Simulation summary

Formula	Symmetry	experiment	Method	Remark	Result
BaZnSi$_3$O$_8$	P$\bar{1}$, triclinic	-	HSE06	-	ε$_{inf}$ 2.54; index of refraction (n) 1.59; birefringence 0.027; below-gap reflectance 0.052; clamped-ion polarisability 15.3 Å³ per formula unit
La$_2$W$_3$O$_{12}$ (lanthanum(III) tungstate)	C2/c, monoclinic	-	r²SCAN	-	ε$_{inf}$ 3.73; ε$_0$ − ε$_∞$ 7.24; index of refraction (n) 1.93; birefringence 0.048; below-gap reflectance 0.101; clamped-ion polarisability 29.4 Å³ per formula unit
Sc$_3$TaO$_7$	C222$_1$, orthorhombic	-	r²SCAN	has imaginary modes	ε$_{inf}$ 4.69; index of refraction (n) 2.17; birefringence 0.074; below-gap reflectance 0.136; clamped-ion polarisability 16.9 Å³ per formula unit; highest polar LO phonon frequency 950 cm⁻¹
Sr2RhSbO6	P21/c	-	HSE06	-	ε$_{inf}$ 4.88; index of refraction (n) 2.21; birefringence 0.017; below-gap reflectance 0.142; clamped-ion polarisability 16.9 Å³ per formula unit
Be$_3$Mn$_4$Ge$_3$O$_{12}$Se	P$\bar{4}$3n, cubic	-	HSE06	-	ε$_{inf}$ 3.19; index of refraction (n) 1.78; birefringence 0.000; below-gap reflectance 0.079; clamped-ion polarisability 31.1 Å³ per formula unit
Ba$_2$AlF$_7$	C2/c, monoclinic	-	r²SCAN	-	ε$_{inf}$ 2.21; ε$_0$ − ε$_∞$ 6.67; index of refraction (n) 1.49; birefringence 0.013; below-gap reflectance 0.038; clamped-ion polarisability 10.9 Å³ per formula unit
Sr$_2$YAlS$_5$	Cmc2$_1$, orthorhombic	-	HSE06	-	ε$_{inf}$ 4.72; index of refraction (n) 2.17; birefringence 0.060; below-gap reflectance 0.137; clamped-ion polarisability 28.6 Å³ per formula unit
Mg$_2$ZnSeS$_2$	Cmc2$_1$, orthorhombic	-	r²SCAN	-	ε$_{inf}$ 4.44; ε$_0$ − ε$_∞$ 2.78; index of refraction (n) 2.11; birefringence 0.041; below-gap reflectance 0.127; clamped-ion polarisability 17.4 Å³ per formula unit
AgCuCdSiS$_4$	I$\bar{4}$, tetragonal	-	HSE06	-	ε$_{inf}$ 5.82; index of refraction (n) 2.41; birefringence 0.019; below-gap reflectance 0.171; clamped-ion polarisability 24.2 Å³ per formula unit
AgWSbO$_6$	P$\bar{3}$1c, trigonal	-	HSE06	-	ε$_{inf}$ 4.41; index of refraction (n) 2.10; birefringence 0.314; below-gap reflectance 0.126; clamped-ion polarisability 15.4 Å³ per formula unit
Ba$_2$ThS$_6$	P4$_2$/nmc, tetragonal	-	r²SCAN and r²SCAN+rVV10	-	ε$_{inf}$ 5.40; ε$_0$ − ε$_∞$ 7.57; index of refraction (n) 2.32; birefringence 0.127; below-gap reflectance 0.159; clamped-ion polarisability 34.4 Å³ per formula unit
ZrSnO$_3$	R$\bar{3}$, rhombohedral	-	r²SCAN and r²SCAN+rVV10	-	ε$_{inf}$ 4.59; ε$_0$ − ε$_∞$ 11.1; index of refraction (n) 2.14; birefringence 0.178; below-gap reflectance 0.132; clamped-ion polarisability 11.2 Å³ per formula unit
Cu$_2$TeS$_3$	Cc, monoclinic	-	HSE06	-	ε$_{inf}$ 8.98; index of refraction (n) 3.00; birefringence 0.281; below-gap reflectance 0.250; clamped-ion polarisability 21.0 Å³ per formula unit
CsCuCl3	P6122	refractive index 1.75 (powder, at 589 nm, in the basal plane, grain immersion)	r²SCAN+rVV10 and HSE06	-	ε$_{inf}$ 3.14; ε$_0$ − ε$_∞$ 3.49; index of refraction (n) 1.77; birefringence 0.092; below-gap reflectance 0.078; clamped-ion polarisability 13.1 Å³ per formula unit
Ag$_5$(BF$_4$)F$_4$	I$\bar{4}$, tetragonal	-	HSE06	-	ε$_{inf}$ 2.68; index of refraction (n) 1.64; birefringence 0.013; below-gap reflectance 0.058; clamped-ion polarisability 17.6 Å³ per formula unit
SrYCuSe$_3$	Cmcm, orthorhombic	-	HSE06	-	ε$_{inf}$ 6.31; index of refraction (n) 2.51; birefringence 0.146; below-gap reflectance 0.185; clamped-ion polarisability 22.4 Å³ per formula unit